Relaxed structures from a DFT study of Pb on Mo's site in MoTe2 (P63/mmc)

They can include metastable forms and reference structures, such as a clean host or a free molecule. Learned potentials proposed many of the starting structures, and made any amorphous part.

A periodic cell (Mo37PbTe76, atomic moments summing to 1.8 μB), relaxed in r2SCAN+rVV10:
114
Lattice="-12.3977 -9.2029 0 -14.1688 6.1353 0 -7.0844 0 -14.1809" pbc="T T T"
Te -19.513 -4.83 -12.47
Te -31.628 -2.217 -12.477
Te -28.237 -2.103 -12.475
Te -10.741 -2.123 -12.483
Te -17.72 -1.954 -12.488
Te -21.291 -1.931 -12.475
Te -9.123 0.872 -12.464
Te -15.956 1.003 -12.458
Te -12.514 0.972 -12.474
Te -17.635 4.006 -12.479
Te -15.996 -5.154 -12.397
Te -26.545 -5.142 -12.426
Te -23.011 -5.135 -12.403
Te -24.772 -2.054 -12.437
Te -14.217 -2.084 -12.426
Te -26.606 0.982 -12.44
Te -19.508 1.049 -12.421
Te -23.066 1.058 -12.443
Te -21.273 4.12 -12.402
Mo -15.758 -7.252 -10.636
Pb -19.482 -7.162 -10.635
Mo -28.319 -4.122 -10.636
Mo -24.785 -4.095 -10.637
Mo -14.197 -4.129 -10.635
Mo -21.312 -3.899 -10.636
Mo -17.696 -3.901 -10.634
Mo -9.029 -1.171 -10.635
Mo -26.539 -1.062 -10.636
Mo -23.034 -0.966 -10.636
Mo -19.497 -1.001 -10.635
Mo -15.976 -1.012 -10.636
Mo -12.446 -1.048 -10.636
Mo -24.861 2.021 -10.635
Mo -17.687 2.021 -10.636
Mo -14.215 1.999 -10.636
Mo -10.828 1.977 -10.636
Mo -21.298 2.061 -10.635
Mo -19.346 4.96 -10.634
Te -15.995 -5.156 -8.873
Te -23.011 -5.135 -8.87
Te -19.507 1.049 -8.85
Te -21.274 4.12 -8.868
Te -17.459 -8.353 -8.793
Te -12.437 -5.155 -8.83
Te -19.514 -4.829 -8.799
Te -28.236 -2.102 -8.797
Te -24.77 -2.055 -8.835
Te -14.216 -2.083 -8.845
Te -10.74 -2.122 -8.789
Te -17.719 -1.954 -8.782
Te -21.292 -1.931 -8.796
Te -9.121 0.873 -8.808
Te -15.957 1.002 -8.816
Te -12.513 0.971 -8.797
Te -23.066 1.056 -8.827
Te -17.634 4.004 -8.792
Te -14.147 4.061 -8.846
Te -19.477 -7.156 -5.365
Te -10.633 2.049 -5.352
Te -15.925 -7.156 -5.339
Te -12.394 -7.158 -5.32
Te -24.796 -4.084 -5.337
Te -21.259 -4.08 -5.349
Te -17.7 -4.084 -5.349
Te -14.164 -4.091 -5.335
Te -10.632 -4.096 -5.331
Te -23.031 -1.021 -5.329
Te -19.482 -1.019 -5.341
Te -15.935 -1.019 -5.338
Te -12.4 -1.025 -5.34
Te -8.857 -1.03 -5.35
Te -5.308 -1.03 -5.348
Te -21.256 2.042 -5.341
Te -17.711 2.044 -5.338
Te -14.171 2.052 -5.339
Te -15.936 5.116 -5.333
Mo -19.478 -5.108 -3.563
Mo -8.854 1.023 -3.565
Mo -5.311 1.023 -3.559
Mo -14.168 -8.181 -3.529
Mo -23.024 -5.112 -3.549
Mo -15.939 -5.109 -3.544
Mo -12.398 -5.11 -3.526
Mo -8.855 -5.111 -3.538
Mo -24.792 -2.047 -3.526
Mo -21.252 -2.041 -3.543
Mo -17.708 -2.043 -3.547
Mo -14.169 -2.043 -3.541
Mo -10.626 -2.043 -3.544
Mo -7.084 -2.046 -3.549
Mo -19.484 1.024 -3.544
Mo -15.939 1.026 -3.542
Mo -12.399 1.025 -3.549
Mo -17.71 4.09 -3.544
Mo -14.165 4.091 -3.539
Te -21.247 -4.095 -1.757
Te -17.714 -4.091 -1.753
Te -8.85 -1.015 -1.759
Te -5.316 -1.018 -1.756
Te -10.62 2.041 -1.761
Te -7.085 2.049 -1.77
Te -15.95 -7.155 -1.749
Te -12.396 -7.159 -1.725
Te -24.788 -4.101 -1.739
Te -14.175 -4.085 -1.739
Te -10.621 -4.083 -1.739
Te -7.083 -4.087 -1.745
Te -23.015 -1.02 -1.737
Te -19.477 -1.021 -1.749
Te -15.942 -1.019 -1.748
Te -12.396 -1.018 -1.749
Te -17.712 2.045 -1.748
Te -14.165 2.046 -1.745
Te -15.94 5.105 -1.74

A periodic cell (Mo37PbTe76, charge +2, atomic moments summing to 1.8 μB), relaxed in r2SCAN+rVV10:
114
Lattice="-12.3977 -9.2029 0 -14.1688 6.1353 0 -7.0844 0 -14.1809" pbc="T T T"
Te -19.497 -4.814 -12.472
Te -31.633 -2.207 -12.471
Te -28.246 -2.095 -12.487
Te -10.728 -2.12 -12.482
Te -17.703 -1.95 -12.489
Te -21.282 -1.934 -12.485
Te -9.122 0.865 -12.471
Te -12.495 0.978 -12.492
Te -17.64 4.014 -12.491
Te -26.545 -5.134 -12.427
Te -23.004 -5.138 -12.407
Te -15.984 -5.14 -12.41
Te -24.776 -2.053 -12.438
Te -14.205 -2.076 -12.421
Te -26.597 0.986 -12.444
Te -23.055 1.049 -12.443
Te -19.498 1.046 -12.42
Te -15.94 1.017 -12.449
Te -21.271 4.116 -12.414
Pb -19.485 -7.15 -10.636
Mo -15.749 -7.219 -10.639
Mo -28.331 -4.115 -10.638
Mo -24.788 -4.093 -10.635
Mo -14.186 -4.127 -10.635
Mo -21.321 -3.889 -10.635
Mo -17.668 -3.899 -10.632
Mo -9.009 -1.179 -10.635
Mo -26.551 -1.056 -10.637
Mo -23.029 -0.98 -10.635
Mo -19.489 -1.01 -10.634
Mo -15.966 -1.006 -10.634
Mo -12.43 -1.03 -10.634
Mo -24.85 2.025 -10.635
Mo -17.686 2.038 -10.636
Mo -14.176 2.011 -10.634
Mo -10.838 1.984 -10.632
Mo -21.291 2.059 -10.636
Mo -19.355 4.949 -10.638
Te -23.005 -5.134 -8.863
Te -15.982 -5.143 -8.86
Te -19.5 1.048 -8.851
Te -21.269 4.118 -8.858
Te -17.461 -8.344 -8.805
Te -12.428 -5.151 -8.827
Te -19.499 -4.816 -8.795
Te -28.248 -2.094 -8.788
Te -24.778 -2.053 -8.833
Te -14.204 -2.075 -8.847
Te -10.728 -2.12 -8.788
Te -21.284 -1.936 -8.784
Te -17.704 -1.95 -8.778
Te -9.118 0.867 -8.799
Te -15.943 1.019 -8.823
Te -12.498 0.979 -8.775
Te -23.055 1.05 -8.828
Te -17.641 4.017 -8.783
Te -14.151 4.073 -8.844
Te -19.479 -7.157 -5.366
Te -10.635 2.049 -5.35
Te -15.927 -7.157 -5.336
Te -12.395 -7.158 -5.318
Te -24.801 -4.084 -5.334
Te -21.261 -4.081 -5.346
Te -17.702 -4.085 -5.35
Te -14.165 -4.091 -5.334
Te -10.633 -4.097 -5.329
Te -23.034 -1.023 -5.327
Te -19.485 -1.018 -5.341
Te -15.937 -1.017 -5.338
Te -12.401 -1.025 -5.339
Te -8.858 -1.031 -5.35
Te -5.31 -1.032 -5.344
Te -21.259 2.041 -5.341
Te -17.714 2.044 -5.336
Te -14.175 2.054 -5.336
Te -15.939 5.116 -5.328
Mo -19.479 -5.11 -3.565
Mo -8.856 1.023 -3.567
Mo -5.316 1.022 -3.56
Mo -14.168 -8.18 -3.527
Mo -23.025 -5.114 -3.548
Mo -15.94 -5.109 -3.547
Mo -12.401 -5.111 -3.527
Mo -8.856 -5.112 -3.538
Mo -24.793 -2.047 -3.525
Mo -21.252 -2.041 -3.544
Mo -17.71 -2.044 -3.55
Mo -14.171 -2.042 -3.543
Mo -10.627 -2.044 -3.546
Mo -7.087 -2.048 -3.55
Mo -19.486 1.025 -3.544
Mo -15.94 1.026 -3.541
Mo -12.402 1.024 -3.549
Mo -17.711 4.087 -3.541
Mo -14.168 4.091 -3.536
Te -15.954 -7.152 -1.752
Te -21.246 -4.096 -1.761
Te -17.716 -4.091 -1.756
Te -19.478 -1.022 -1.753
Te -15.944 -1.021 -1.751
Te -12.397 -1.018 -1.752
Te -8.853 -1.015 -1.761
Te -5.32 -1.019 -1.759
Te -10.622 2.038 -1.763
Te -7.088 2.048 -1.772
Te -12.398 -7.157 -1.725
Te -24.789 -4.101 -1.741
Te -14.178 -4.085 -1.742
Te -10.623 -4.083 -1.743
Te -7.085 -4.087 -1.747
Te -23.016 -1.021 -1.739
Te -17.714 2.043 -1.748
Te -14.167 2.044 -1.745
Te -15.943 5.106 -1.74

A periodic cell (Mo37PbTe76, charge -2), relaxed in r2SCAN+rVV10:
114
Lattice="-12.3977 -9.2029 0 -14.1688 6.1353 0 -7.0844 0 -14.1809" pbc="T T T"
Te -17.468 -8.331 -12.465
Te -19.495 -4.82 -12.468
Te -28.237 -2.097 -12.463
Te -10.734 -2.124 -12.475
Te -21.281 -1.923 -12.471
Te -17.709 -1.945 -12.469
Te -9.113 0.871 -12.456
Te -15.946 1.017 -12.471
Te -12.503 0.974 -12.473
Te -17.628 4.018 -12.47
Te -26.526 -5.141 -12.42
Te -22.984 -5.135 -12.396
Te -15.988 -5.142 -12.407
Te -24.752 -2.057 -12.441
Te -14.215 -2.08 -12.415
Te -26.608 0.974 -12.437
Te -23.058 1.069 -12.432
Te -19.492 1.067 -12.42
Te -21.266 4.133 -12.4
Mo -15.763 -7.215 -10.637
Pb -19.476 -7.142 -10.634
Mo -28.306 -4.125 -10.637
Mo -24.761 -4.092 -10.637
Mo -14.206 -4.139 -10.636
Mo -21.293 -3.89 -10.635
Mo -17.672 -3.912 -10.635
Mo -9.019 -1.164 -10.637
Mo -26.516 -1.074 -10.638
Mo -23.024 -0.964 -10.637
Mo -19.496 -0.984 -10.637
Mo -15.966 -0.969 -10.637
Mo -12.435 -1.046 -10.637
Mo -24.875 2.023 -10.637
Mo -17.658 2.026 -10.637
Mo -14.212 1.992 -10.636
Mo -10.823 1.98 -10.635
Mo -21.279 2.08 -10.638
Mo -19.343 4.978 -10.637
Te -22.985 -5.135 -8.876
Te -15.985 -5.142 -8.865
Te -14.214 -2.08 -8.859
Te -19.494 1.068 -8.857
Te -21.266 4.132 -8.875
Te -14.13 4.063 -8.854
Te -17.467 -8.332 -8.807
Te -12.437 -5.163 -8.837
Te -19.493 -4.819 -8.8
Te -28.236 -2.097 -8.811
Te -24.753 -2.056 -8.833
Te -10.733 -2.126 -8.799
Te -21.28 -1.922 -8.801
Te -17.708 -1.943 -8.804
Te -9.111 0.872 -8.815
Te -15.946 1.017 -8.803
Te -12.504 0.973 -8.799
Te -23.056 1.069 -8.843
Te -17.627 4.018 -8.803
Te -19.476 -7.154 -5.369
Te -21.257 -4.079 -5.352
Te -17.699 -4.083 -5.353
Te -8.858 -1.029 -5.355
Te -5.307 -1.027 -5.352
Te -10.633 2.05 -5.356
Te -15.924 -7.155 -5.343
Te -12.393 -7.157 -5.32
Te -24.795 -4.081 -5.338
Te -14.16 -4.09 -5.336
Te -10.631 -4.096 -5.332
Te -23.029 -1.019 -5.331
Te -19.481 -1.018 -5.345
Te -15.933 -1.018 -5.339
Te -12.399 -1.023 -5.343
Te -21.257 2.043 -5.345
Te -17.711 2.046 -5.339
Te -14.171 2.056 -5.339
Te -15.934 5.118 -5.335
Mo -19.477 -5.105 -3.565
Mo -7.083 -2.044 -3.552
Mo -8.854 1.024 -3.568
Mo -5.31 1.025 -3.561
Mo -14.168 -8.181 -3.528
Mo -23.022 -5.11 -3.549
Mo -15.937 -5.108 -3.545
Mo -12.397 -5.109 -3.525
Mo -8.854 -5.11 -3.537
Mo -24.789 -2.045 -3.525
Mo -21.25 -2.039 -3.544
Mo -17.708 -2.042 -3.548
Mo -14.167 -2.042 -3.54
Mo -10.626 -2.042 -3.546
Mo -19.484 1.024 -3.545
Mo -15.938 1.028 -3.542
Mo -12.398 1.027 -3.549
Mo -17.709 4.092 -3.544
Mo -14.165 4.095 -3.537
Te -21.243 -4.093 -1.755
Te -17.713 -4.09 -1.751
Te -8.85 -1.014 -1.759
Te -5.316 -1.016 -1.755
Te -10.618 2.042 -1.761
Te -7.085 2.051 -1.771
Te -15.951 -7.154 -1.746
Te -12.396 -7.158 -1.723
Te -24.785 -4.098 -1.735
Te -14.173 -4.083 -1.735
Te -10.621 -4.08 -1.736
Te -7.081 -4.084 -1.745
Te -23.013 -1.02 -1.734
Te -19.476 -1.021 -1.748
Te -15.941 -1.017 -1.747
Te -12.394 -1.015 -1.747
Te -17.712 2.046 -1.748
Te -14.165 2.048 -1.742
Te -15.941 5.107 -1.735

A periodic cell (Mo37PbTe76, charge -3, atomic moments summing to 0.7 μB), relaxed in r2SCAN+rVV10:
114
Lattice="-12.3977 -9.2029 0 -14.1688 6.1353 0 -7.0844 0 -14.1809" pbc="T T T"
Te -19.494 -4.796 -12.529
Te -31.607 -2.207 -12.542
Te -28.23 -2.091 -12.46
Te -10.716 -2.107 -12.472
Te -21.259 -1.91 -12.462
Te -17.7 -1.949 -12.465
Te -9.058 0.898 -12.46
Te -15.927 1.02 -12.46
Te -12.474 0.979 -12.47
Te -17.599 4.033 -12.468
Te -26.499 -5.138 -12.431
Te -22.961 -5.133 -12.388
Te -15.981 -5.144 -12.393
Te -14.199 -2.078 -12.422
Te -24.741 -2.049 -12.435
Te -26.592 0.986 -12.435
Te -23.042 1.079 -12.429
Te -19.475 1.085 -12.429
Te -21.246 4.151 -12.386
Mo -15.765 -7.225 -10.636
Pb -19.355 -7.087 -10.636
Mo -28.262 -4.122 -10.636
Mo -24.75 -4.09 -10.636
Mo -14.184 -4.125 -10.635
Mo -21.264 -3.884 -10.636
Mo -17.678 -3.916 -10.634
Mo -26.507 -1.06 -10.635
Mo -9.007 -1.138 -10.637
Mo -23.011 -0.952 -10.634
Mo -19.472 -0.953 -10.636
Mo -15.945 -0.981 -10.637
Mo -12.429 -1.043 -10.636
Mo -24.856 2.034 -10.634
Mo -17.65 2.035 -10.637
Mo -14.184 2.009 -10.637
Mo -10.787 1.976 -10.637
Mo -21.259 2.08 -10.636
Mo -19.307 4.999 -10.637
Te -22.961 -5.133 -8.886
Te -15.979 -5.145 -8.876
Te -21.245 4.152 -8.888
Te -12.422 -5.151 -8.834
Te -28.23 -2.092 -8.812
Te -24.741 -2.05 -8.835
Te -14.198 -2.076 -8.849
Te -10.713 -2.106 -8.8
Te -21.257 -1.913 -8.808
Te -17.698 -1.947 -8.807
Te -9.058 0.899 -8.813
Te -15.927 1.02 -8.815
Te -12.473 0.98 -8.803
Te -23.04 1.078 -8.84
Te -19.474 1.084 -8.844
Te -17.598 4.032 -8.805
Te -14.101 4.064 -8.841
Te -17.438 -8.345 -8.732
Te -19.491 -4.798 -8.742
Te -19.483 -7.156 -5.363
Te -17.704 -4.086 -5.351
Te -8.86 -1.03 -5.354
Te -10.635 2.048 -5.354
Te -15.932 -7.154 -5.342
Te -12.399 -7.158 -5.326
Te -24.799 -4.086 -5.341
Te -21.264 -4.082 -5.349
Te -14.17 -4.09 -5.34
Te -10.637 -4.095 -5.336
Te -23.033 -1.022 -5.337
Te -19.485 -1.02 -5.345
Te -15.939 -1.02 -5.339
Te -12.404 -1.026 -5.343
Te -5.314 -1.029 -5.35
Te -21.258 2.045 -5.348
Te -17.715 2.044 -5.34
Te -14.174 2.05 -5.342
Te -15.942 5.116 -5.339
Mo -19.483 -5.106 -3.561
Mo -8.859 1.02 -3.564
Mo -5.315 1.021 -3.558
Mo -14.173 -8.182 -3.532
Mo -23.029 -5.112 -3.545
Mo -15.942 -5.108 -3.542
Mo -12.404 -5.11 -3.53
Mo -8.856 -5.111 -3.546
Mo -24.795 -2.047 -3.53
Mo -21.257 -2.041 -3.545
Mo -17.713 -2.045 -3.547
Mo -14.172 -2.046 -3.54
Mo -10.629 -2.044 -3.546
Mo -7.086 -2.047 -3.548
Mo -19.488 1.023 -3.546
Mo -15.941 1.027 -3.542
Mo -12.403 1.025 -3.549
Mo -17.715 4.091 -3.545
Mo -14.171 4.09 -3.543
Te -21.251 -4.092 -1.752
Te -8.855 -1.018 -1.756
Te -5.319 -1.02 -1.751
Te -10.625 2.04 -1.758
Te -7.089 2.048 -1.766
Te -15.953 -7.157 -1.745
Te -12.4 -7.159 -1.729
Te -24.796 -4.099 -1.739
Te -17.718 -4.091 -1.747
Te -14.177 -4.086 -1.736
Te -10.623 -4.086 -1.742
Te -7.088 -4.089 -1.745
Te -23.021 -1.018 -1.739
Te -19.483 -1.022 -1.748
Te -15.945 -1.019 -1.746
Te -12.398 -1.019 -1.746
Te -17.717 2.045 -1.748
Te -14.169 2.047 -1.741
Te -15.945 5.107 -1.737

A periodic cell (Mo37PbTe76, charge -1, atomic moments summing to 0.9 μB), relaxed in r2SCAN+rVV10:
114
Lattice="-12.3977 -9.2029 0 -14.1688 6.1353 0 -7.0844 0 -14.1809" pbc="T T T"
Te -19.474 -4.792 -12.476
Te -31.599 -2.2 -12.47
Te -28.191 -2.098 -12.484
Te -10.703 -2.11 -12.468
Te -21.252 -1.906 -12.474
Te -17.681 -1.915 -12.499
Te -15.913 1.022 -12.459
Te -12.468 0.983 -12.479
Te -17.598 4.024 -12.475
Te -26.501 -5.136 -12.423
Te -22.965 -5.12 -12.397
Te -15.989 -5.149 -12.376
Te -14.183 -2.074 -12.422
Te -24.73 -2.039 -12.436
Te -9.062 0.892 -12.447
Te -26.586 0.99 -12.443
Te -23.036 1.077 -12.435
Te -19.467 1.079 -12.421
Te -21.237 4.131 -12.404
Mo -15.706 -7.27 -10.635
Pb -19.439 -7.125 -10.636
Mo -28.271 -4.108 -10.637
Mo -24.746 -4.081 -10.637
Mo -14.168 -4.123 -10.634
Mo -21.273 -3.872 -10.636
Mo -17.684 -3.839 -10.635
Mo -26.504 -1.051 -10.636
Mo -8.977 -1.15 -10.635
Mo -22.997 -0.951 -10.636
Mo -19.452 -0.969 -10.636
Mo -15.939 -0.988 -10.636
Mo -12.419 -1.033 -10.634
Mo -24.851 2.023 -10.634
Mo -17.637 2.038 -10.636
Mo -14.165 2.002 -10.636
Mo -10.788 1.985 -10.635
Mo -21.259 2.082 -10.636
Mo -19.32 4.976 -10.635
Te -22.965 -5.118 -8.875
Te -15.988 -5.15 -8.893
Te -19.467 1.079 -8.852
Te -21.237 4.13 -8.867
Te -14.103 4.068 -8.85
Te -17.431 -8.335 -8.801
Te -12.416 -5.147 -8.825
Te -19.473 -4.792 -8.794
Te -28.191 -2.099 -8.789
Te -14.185 -2.073 -8.847
Te -10.702 -2.109 -8.8
Te -24.729 -2.039 -8.837
Te -21.252 -1.906 -8.798
Te -17.68 -1.915 -8.773
Te -9.059 0.895 -8.825
Te -15.914 1.022 -8.815
Te -12.468 0.984 -8.792
Te -23.034 1.075 -8.836
Te -17.596 4.024 -8.797
Te -19.477 -7.156 -5.366
Te -21.259 -4.08 -5.35
Te -17.7 -4.084 -5.351
Te -8.857 -1.03 -5.353
Te -10.632 2.05 -5.354
Te -15.926 -7.157 -5.342
Te -12.394 -7.158 -5.32
Te -24.797 -4.084 -5.337
Te -14.166 -4.092 -5.337
Te -10.632 -4.095 -5.333
Te -23.03 -1.021 -5.332
Te -19.482 -1.019 -5.342
Te -15.934 -1.018 -5.338
Te -12.4 -1.025 -5.343
Te -5.308 -1.031 -5.35
Te -21.257 2.041 -5.344
Te -17.711 2.044 -5.339
Te -14.171 2.052 -5.339
Te -15.935 5.114 -5.333
Mo -19.479 -5.108 -3.564
Mo -7.084 -2.047 -3.552
Mo -8.854 1.023 -3.567
Mo -5.311 1.022 -3.56
Mo -14.168 -8.182 -3.53
Mo -23.024 -5.112 -3.549
Mo -15.939 -5.11 -3.545
Mo -12.399 -5.109 -3.528
Mo -8.855 -5.111 -3.54
Mo -24.791 -2.046 -3.526
Mo -21.252 -2.041 -3.544
Mo -17.708 -2.042 -3.548
Mo -14.169 -2.044 -3.542
Mo -10.626 -2.043 -3.546
Mo -19.484 1.025 -3.545
Mo -15.939 1.026 -3.542
Mo -12.399 1.025 -3.549
Mo -17.71 4.09 -3.544
Mo -14.165 4.092 -3.538
Te -21.246 -4.095 -1.757
Te -17.714 -4.091 -1.753
Te -19.477 -1.021 -1.751
Te -8.85 -1.015 -1.761
Te -5.316 -1.019 -1.756
Te -10.62 2.041 -1.761
Te -7.085 2.049 -1.77
Te -15.95 -7.156 -1.748
Te -12.397 -7.158 -1.727
Te -24.788 -4.099 -1.737
Te -14.176 -4.086 -1.739
Te -10.622 -4.083 -1.74
Te -7.085 -4.087 -1.746
Te -23.015 -1.02 -1.737
Te -15.941 -1.02 -1.747
Te -12.396 -1.018 -1.75
Te -17.713 2.045 -1.748
Te -14.165 2.045 -1.743
Te -15.941 5.106 -1.738

A periodic cell (Mo37PbTe76, charge +1, atomic moments summing to 0.9 μB), relaxed in r2SCAN+rVV10:
114
Lattice="-12.3977 -9.2029 0 -14.1688 6.1353 0 -7.0844 0 -14.1809" pbc="T T T"
Te -19.473 -4.802 -12.485
Te -31.609 -2.189 -12.477
Te -28.223 -2.076 -12.481
Te -10.709 -2.11 -12.474
Te -21.261 -1.922 -12.486
Te -17.683 -1.942 -12.494
Te -9.101 0.878 -12.468
Te -12.485 0.991 -12.48
Te -17.621 4.032 -12.484
Te -26.528 -5.115 -12.427
Te -22.982 -5.119 -12.413
Te -15.964 -5.126 -12.412
Te -14.186 -2.064 -12.422
Te -24.752 -2.037 -12.437
Te -26.579 1.003 -12.44
Te -15.933 1.031 -12.447
Te -23.038 1.057 -12.436
Te -19.481 1.059 -12.422
Te -21.251 4.127 -12.41
Mo -15.729 -7.209 -10.636
Pb -19.462 -7.136 -10.637
Mo -28.309 -4.097 -10.634
Mo -24.761 -4.082 -10.636
Mo -14.166 -4.108 -10.634
Mo -21.298 -3.877 -10.637
Mo -17.652 -3.884 -10.636
Mo -8.993 -1.165 -10.632
Mo -26.527 -1.042 -10.634
Mo -22.998 -0.974 -10.635
Mo -19.462 -1 -10.636
Mo -15.95 -0.999 -10.635
Mo -12.421 -1.028 -10.633
Mo -24.834 2.031 -10.632
Mo -14.175 2.034 -10.635
Mo -10.809 1.998 -10.636
Mo -21.267 2.069 -10.633
Mo -17.675 2.054 -10.634
Mo -19.339 4.969 -10.633
Te -22.984 -5.12 -8.863
Te -15.964 -5.127 -8.86
Te -21.246 4.127 -8.854
Te -17.441 -8.322 -8.792
Te -12.411 -5.134 -8.827
Te -19.475 -4.803 -8.788
Te -28.224 -2.076 -8.789
Te -14.187 -2.064 -8.846
Te -10.709 -2.109 -8.79
Te -24.75 -2.039 -8.833
Te -21.259 -1.924 -8.786
Te -17.683 -1.944 -8.777
Te -9.098 0.882 -8.803
Te -15.931 1.03 -8.823
Te -12.482 0.994 -8.789
Te -23.036 1.056 -8.83
Te -19.479 1.057 -8.846
Te -17.621 4.03 -8.784
Te -14.129 4.089 -8.843
Te -19.479 -7.157 -5.366
Te -17.702 -4.085 -5.35
Te -10.632 2.049 -5.351
Te -15.928 -7.156 -5.341
Te -12.394 -7.156 -5.321
Te -24.798 -4.084 -5.337
Te -21.26 -4.082 -5.348
Te -14.165 -4.091 -5.335
Te -10.63 -4.094 -5.331
Te -23.03 -1.021 -5.331
Te -19.482 -1.019 -5.341
Te -15.934 -1.019 -5.338
Te -12.398 -1.025 -5.339
Te -8.856 -1.03 -5.349
Te -5.309 -1.03 -5.348
Te -21.256 2.042 -5.342
Te -17.711 2.044 -5.34
Te -14.171 2.051 -5.339
Te -15.936 5.115 -5.332
Mo -19.48 -5.11 -3.563
Mo -7.084 -2.047 -3.55
Mo -8.855 1.023 -3.564
Mo -5.313 1.022 -3.56
Mo -14.169 -8.181 -3.53
Mo -23.027 -5.113 -3.548
Mo -15.941 -5.11 -3.546
Mo -12.398 -5.11 -3.528
Mo -8.856 -5.112 -3.539
Mo -24.793 -2.046 -3.527
Mo -21.253 -2.042 -3.544
Mo -17.709 -2.043 -3.548
Mo -14.169 -2.044 -3.541
Mo -10.626 -2.044 -3.544
Mo -19.483 1.024 -3.545
Mo -15.939 1.025 -3.543
Mo -12.4 1.024 -3.548
Mo -17.711 4.089 -3.544
Mo -14.167 4.089 -3.54
Te -15.95 -7.154 -1.75
Te -21.247 -4.094 -1.759
Te -17.714 -4.09 -1.754
Te -19.477 -1.021 -1.751
Te -12.395 -1.018 -1.751
Te -8.849 -1.015 -1.76
Te -5.315 -1.019 -1.757
Te -10.621 2.042 -1.759
Te -7.085 2.049 -1.769
Te -12.396 -7.157 -1.726
Te -24.791 -4.099 -1.74
Te -14.175 -4.086 -1.74
Te -10.621 -4.084 -1.74
Te -7.083 -4.088 -1.747
Te -23.016 -1.02 -1.738
Te -15.942 -1.02 -1.748
Te -17.711 2.045 -1.75
Te -14.166 2.044 -1.744
Te -15.94 5.106 -1.741

A periodic cell (Mo17PbTe36, charge +3, net moment 1 μB), relaxed in HSE06:
54
Lattice="10.6266 0 0 5.3133 9.2029 0 0 0 14.1809" pbc="T T T"
Te 8.888 7.186 1.617
Te 2.002 0.822 1.713
Te 8.675 0.906 1.718
Te 5.332 0.983 1.666
Te 10.575 4.409 1.729
Te 12.37 7.192 1.654
Te 3.492 4.06 1.808
Te 7.09 4.073 1.795
Te 5.301 7.166 1.779
Mo 3.725 1.951 3.541
Mo 6.926 1.971 3.548
Pb 10.711 2.113 3.543
Mo 5.305 5.121 3.543
Mo 12.426 5.343 3.547
Mo 8.746 5.352 3.545
Mo 7.218 7.973 3.54
Mo 14.033 8.063 3.535
Mo 10.622 8.177 3.542
Te 3.492 4.063 5.279
Te 7.087 4.075 5.294
Te 5.299 7.172 5.301
Te 1.996 0.821 5.36
Te 8.67 0.915 5.367
Te 5.323 0.985 5.42
Te 10.578 4.413 5.369
Te 12.375 7.207 5.43
Te 8.89 7.184 5.468
Te 3.542 2.047 8.865
Te 7.082 2.048 8.868
Te 10.622 2.047 8.862
Te 5.304 5.113 8.862
Te 8.85 5.111 8.868
Te 12.398 5.118 8.866
Te 7.077 8.183 8.873
Te 10.622 8.184 8.873
Te 14.168 8.181 8.867
Mo 1.773 1.036 10.634
Mo 5.323 1.028 10.632
Mo 8.855 1.021 10.633
Mo 3.542 4.089 10.632
Mo 7.081 4.1 10.631
Mo 10.638 4.093 10.631
Mo 5.319 7.155 10.634
Mo 8.852 7.155 10.632
Mo 12.402 7.167 10.633
Te 3.545 2.041 12.4
Te 7.085 2.043 12.397
Te 10.624 2.043 12.403
Te 5.309 5.105 12.403
Te 8.853 5.104 12.394
Te 12.401 5.111 12.398
Te 7.081 8.176 12.395
Te 10.625 8.176 12.392
Te 14.17 8.175 12.399

A periodic cell (Mo17PbTe36, charge +2, net moment 2 μB), relaxed in HSE06:
54
Lattice="10.6266 0 0 5.3133 9.2029 0 0 0 14.1809" pbc="T T T"
Te 8.9 7.191 1.616
Te 2.004 0.793 1.705
Te 5.325 0.982 1.654
Te 10.546 4.428 1.698
Te 12.369 7.203 1.662
Te 8.707 0.93 1.807
Te 3.505 4.072 1.827
Te 7.092 4.079 1.776
Te 5.309 7.149 1.766
Mo 3.707 1.94 3.543
Mo 6.924 2.006 3.542
Pb 10.859 2.203 3.543
Mo 5.348 5.125 3.542
Mo 12.393 5.316 3.542
Mo 8.727 5.351 3.546
Mo 7.209 7.957 3.539
Mo 14.081 8.052 3.543
Mo 10.622 8.19 3.542
Te 8.707 0.932 5.277
Te 3.505 4.07 5.258
Te 7.091 4.077 5.311
Te 5.311 7.15 5.317
Te 2.006 0.791 5.378
Te 5.325 0.98 5.431
Te 10.547 4.427 5.389
Te 12.369 7.202 5.422
Te 8.898 7.196 5.469
Te 3.538 2.042 8.863
Te 7.084 2.041 8.863
Te 10.624 2.043 8.858
Te 5.304 5.106 8.858
Te 8.844 5.108 8.866
Te 12.395 5.111 8.862
Te 7.074 8.173 8.868
Te 10.623 8.179 8.869
Te 14.166 8.182 8.862
Mo 1.769 1.025 10.632
Mo 5.315 1.028 10.631
Mo 8.862 1.027 10.632
Mo 3.542 4.091 10.632
Mo 7.078 4.091 10.632
Mo 10.627 4.091 10.631
Mo 5.309 7.153 10.632
Mo 8.852 7.158 10.631
Mo 12.402 7.16 10.632
Te 3.538 2.043 12.401
Te 7.085 2.041 12.401
Te 10.624 2.044 12.405
Te 5.304 5.106 12.405
Te 8.844 5.108 12.395
Te 12.394 5.11 12.4
Te 7.075 8.172 12.398
Te 10.623 8.178 12.394
Te 14.166 8.181 12.401
